Cs2MgS2O6 in R-3m by PBEsol -> theoretical VBM–CBM gap 4.80 eV
tungsten(VI) sulfide in Pm-3m, biaxially strained by -2.4% in the (111) plane by r2SCAN (remark: doubtful) -> lowest optical phonon frequency at Γ (imaginary shown as negative) -50.07 cm^-1
CoCuSn8 in C222 by PBEsol -> electronic density of states near the Fermi level (within about 0.2 eV) 0.399 states/eV per atom
scandium orthotantalate in P2_1, using the YTaO4 cell parameters by LDA (remark: doubtful) -> harmonic mean of the directional hole effective masses 3.040 m0
CsLiCu2I6 in I-4m2, at 1.5 gigapascals by PBEsol -> cell volume per atom 32.1 Å³ per atom
SnZrReSe6 in P3m1 by rev-vdW-DF2 -> cell volume per atom 23.8 Å³ per atom
Sn5S9Se in P3m1 by HSE06@PBE -> theoretical VBM–CBM gap 1.42 eV
SnGeO4 in I-4m2, +1.2% [001] uniaxial strain by PBE+D3(BJ) -> theoretical lowest direct band-gap energy E_dir 1.190 eV
In3GaP4 in P-43m by HSE06 -> theoretical lowest direct band-gap energy E_dir 1.878 eV; vs expt.: In0.75Ga0.25P (P63mc): band gap 1.6 eV (nanostructure, 10 K, photoluminescence assigned to band-to-band emission)
BiP6 in C2/m, +0.5% [001] uniaxial strain by PBEsol -> cell parameter a 10.72 Å, b 3.479 Å, c 8.519 Å, ρ 5.079 g/cm3, average nearest-neighbor distance 2.359 Å, shortest P nearest-neighbour distance 2.239 Å
Y2GeSiO7 in Cm by LDA (remark: doubtful: it includes the strain energy of another functional's geometry) -> formation energy per atom -3.25 eV per atom
Hf4Ni7Ge6 in Im-3m, -0.8% [001] uniaxial strain by MACE-MPA-0 (machine-learned potential) -> strain energy per atom 0.622 meV/atom, uniaxial tensile stress (negative in compression) -1.722 GPa
Be2Ge in Fm-3m by PBEsol -> lowest optical phonon frequency at Γ (imaginary shown as negative) 366.5 cm^-1
Ni4MgSn in P-6m2, at 10 gigapascals by PBEsol -> cell volume per atom 12.2 Å³ per atom
Si3C5 in Cm, on the lattice of Ge3C5 by rev-vdW-DF2 -> average nearest-neighbor distance 1.620 Å, first-shell ⟨d⟩ at the Si site 1.965 Å
InAlN2 in P3m1, +2% [0001] uniaxial strain by PBE -> cell parameter a 3.321 Å, c 5.610 Å, ρ 5.261 g/cm3, average nearest-neighbor distance 1.977 Å, shortest In nearest-neighbour distance 2.124 Å, longest In–neighbour distance in the first coordination sphere 2.229 Å
Mg3Zn2CdS3Se3 in P31m by r2SCAN -> formation energy per atom -1.23 eV per atom
CuPt-ordered Ga2PAs by AM05 -> lowest optical phonon frequency at Γ (imaginary shown as negative) 71.40 cm^-1
K2BiNbO6 in Pmm2 by r2SCAN -> electronic density of states near the Fermi level (within about 0.2 eV) 0.209 states/eV per atom
HfZrSe2Te2 in Pm, +2% uniaxial strain along [010] by PBE+D3(BJ) -> longest Zr–neighbour distance in the first coordination sphere 2.909 Å, mean ε_trans -0.376 %
PbPtBr6 in R-3m by SevenNet-l3i5 (machine-learned potential) (remark: doubtful: it relaxed to a cell whose proportions differ from the given one's by over 8%) -> formation energy per atom -0.61 eV per atom
Co2FeCd in Fm-3m by SevenNet-0 (machine-learned potential) -> lowest optical phonon frequency at Γ (imaginary shown as negative) 134.6 cm^-1
chalcopyrite zinc germanium diarsenide, biaxially strained by +3% in the (001) plane by SevenNet-l3i5 (machine-learned potential) -> cell volume per atom 24.1 Å³ per atom; vs expt.: unstrained ZnGeAs2 (I-42d): volume 22.40 Å³/atom (diffraction)
Sr2SnTiO6 in Pmm2 by PBEsol -> theoretical lowest direct band-gap energy E_dir 2.874 eV
Al3PAs2 in P3m1 by PBEsol -> theoretical VBM–CBM gap 1.28 eV
WC-type MoN in P-6m2, +2.4% biaxial strain in the (0001) plane, other dimensions held by LDA -> electronic density of states near the Fermi level (within about 0.2 eV) 0.558 states/eV per atom, average vF 6.051 10⁵ m/s, strain energy per atom 29.00 meV/atom, mean biaxial stress (tension positive) 18.84 GPa
In3AsSb2 in P3m1, +1.5% biaxial (0001) strain at constant perpendicular cell length by SevenNet-0 (machine-learned potential) -> strain energy per atom 3.982 meV/atom, mean biaxial stress (tension positive) 1.208 GPa
RuIrNi2Si8 in P4/mmm by PET-OMat-S (machine-learned potential) -> formation energy per atom -0.39 eV per atom
CoNiSi4 in R-3m, +3% biaxial strain in the (0001) plane by LAK -> theoretical VBM–CBM gap 0.00 eV
VTaO4 in Cmc21 by HSE03 -> theoretical lowest direct band-gap energy E_dir 3.263 eV, maximum spin magnetic moment on a single atom 1.528 Bohr magnetons
HgZnSe2 in P3m1 by PBE -> cell parameter a 4.230 Å, c 34.97 Å, ρ 6.494 g/cm3, average nearest-neighbor distance 2.565 Å, shortest Hg nearest-neighbour distance 2.668 Å, longest Hg–neighbour distance in the first coordination sphere 2.685 Å
γ-TaNO, +2.25% [010] uniaxial strain by HSE06@PBE -> theoretical VBM–CBM gap 3.30 eV; vs expt.: unstrained TaNO (C2/m): band gap 2.03 eV (powder, optical)